Simulation summary

r²SCAN predicts that a (112)-oriented surface of intermetallic MnNi2In4 (space group P4/mmm) has a WF of 4.36 eV. r²SCAN gives A15 V3As (space group Pm-3n) a ρ(300 K) for 8 nm × 8 nm wire (r2SCAN, SOC-corrected where applicable) of 101.6 uOhm cm, an electron Drude lifetime τ_D at T = 300 K from r2SCAN, with spin–orbit correction if any of 12.6 fs, an electrical resistivity due to phonon scattering at 77 K in the Ziman approximation, using r2SCAN with any correction for spin-orbit interaction of 5.51 uOhm cm, a ħω_p (r2SCAN, incl. any SOC correction) of 2.27 eV, a d ln ρ_e-ph/dT at T = 300 K (r2SCAN, SOC-corrected where applicable) of 0.408 % per K and a ρ_max/ρ_min over directions (r2SCAN, SOC-corrected where applicable) of 1.00. r2SCAN+rVV10 gives a (312)-oriented surface of chalcopyrite AgInS2 (space group I-42d) a surface energy σ of 0.67 J m⁻². r2SCAN+U with independent particles and r2SCAN+U's gap predicts that CuV5O12 (space group C2/m) has an ion-clamped dielectric constant within the independent-particle approximation (IPA) of 8.27, an absorption coefficient at 589 nm of 10.52 per μm and a maximum theoretical power conversion efficiency (PCE) of a solar absorber layer 30 nm thick of 1.75 %. r²SCAN gives ZrGe (space group Cmcm) a calculated E_gap of 0.00 eV. In experiments on ZrGe (Pnma), the band gap is 0 eV (metallic, no gap). r²SCAN predicts that BiCrO4 (space group I41/amd) has a net magnetic moment μ of 0.17 μ_B/atom. r²SCAN predicts that calcium zirconium arsenide (CaZrAs2) (space group I41/amd) has a calculated E_gap of 0.00 eV. the Boltzmann equation for a metal (r2SCAN, scaled by Ziman's formula, with PBEsol's spin-orbit correction) predicts that intermetallic RbAu3Sn4 (space group P4/mmm) has an electrical resistivity due to phonon scattering at 77 K in the Ziman approximation, using r2SCAN with any correction for spin-orbit interaction of 7.63 uOhm cm. r2SCAN+rVV10 gives yttrium iron antimonide (Y6FeSb2) (space group P-62m) an E_form of -0.64 eV/atom. r2SCAN+U gives Cr2 O8 Se1 Sn1 (space group Cmmm) a maximum local moment m_max of 2.37 Bohr magnetons, a saturation magnetisation μ_0M_s of 0.00 T and an energy of the lowest non-ferromagnetic order relative to the ferromagnetic state of -45 meV per magnetic atom. Eliashberg theory (on r2SCAN's linear response, with PBEsol's spin-orbit correction) predicts that intermetallic Sc4NiIr2 (space group I4/mmm) (spin-orbit: if heavy) has a superconducting critical temperature T_c (isotropic Migdal–Eliashberg, r2SCAN, with any spin–orbit coupling correction) of 0.0 K, an anisotropic Migdal–Eliashberg critical temperature T_c (r²SCAN, SOC-corrected where applicable) of 0.0 K, an electron-phonon coupling constant λ of 0.27, a logarithmic average phonon frequency ω_log of 17.0 meV, an electronic heat capacity coefficient calculated with r2SCAN, after any correction for spin-orbit interaction of 14.26 mJ/(mol K²) and a λ × mean-squared phonon energy from r2SCAN (SOC correction included, if any) of 117 meV². r²SCAN gives ScIn2S4 (space group Imma) a ρ of 4.09 g/cm³, an energy relative to the most stable decomposition products of 83 meV atom⁻¹, a cohesive energy E_c of 4.13 eV/atom and a total DOS at the Fermi energy of 0.40 per eV per atom. r²SCAN gives the (001) surface of Ti4MoN4 (space group I4/m) a surface energy σ of 1.76 J m⁻². r²SCAN gives Ti3GaC2 (space group P63/mmc) a ρ of 5.26 g/cm³, an energy relative to the most stable decomposition products of -9 meV atom⁻¹, a cohesive energy E_c of 6.28 eV/atom and a total DOS at the Fermi energy of 0.28 per eV per atom. HSE predicts that S4 Si1 Zn2 (space group I-4) has a calculated minimum direct band gap of 3.96 eV, a ρ of 3.35 g/cm³ and an energy relative to the most stable decomposition products of 42 meV atom⁻¹. r²SCAN predicts that LaGaOS2 (space group Pbcm) has a volume per atom of 18.6 A^3/atom. r²SCAN predicts that Ag2 Ga1 In1 Se2 Te2 (space group C2) has a volume per atom of 29.3 A^3/atom. r²SCAN predicts that epsilon-Cu3Sn (space group Pmmn) has a shear modulus of 46 GPa and a Young's modulus (Y) of 122 GPa. Experimentally, it has a shear modulus of 46.7 GPa (ultrasonic pulse-echo) and a Young's modulus of 108.3 GPa (293 K, static compression test). r²SCAN predicts that ScTcSn4 (space group I4/mcm) has a shear modulus of 62 GPa and a Young's modulus (Y) of 153 GPa. HSE predicts that Ge1 O5 Sc2 (space group C2/c) has a net magnetic moment μ of 0.00 μ_B/atom. r²SCAN gives lithium magnesium aluminum hydride (LiMgAlH6) (space group P321) a lattice thermal conductivity along the most conductive direction at 300 K (BTE, r2SCAN) of 11.87 W m⁻¹ K⁻¹. r²SCAN predicts that thallium gallium selenide (TlGaSe2) (space group I4/mcm) has a ρ of 6.72 g/cm³, an energy relative to the most stable decomposition products of 11 meV atom⁻¹ and a cohesive energy E_c of 3.18 eV/atom. Experiment gives TlGaSe2 (I4/mcm) a density of 6.72 g/cm³ (TlSe type, high-pressure form II, directly measured density). G0W0 from r2SCAN, before the exciton predicts that Ag9 K3 S12 Sb4 (space group I-4) has a one-shot GW bandgap before subtracting the exciton binding energy of 2.76 eV. r²SCAN gives palladium gold oxide (PdAuO2) (space group C2/m) a spectrally averaged (400–700 nm) volume-normalised absorption of a small nanosphere in water of 14.9 μm² per μm³.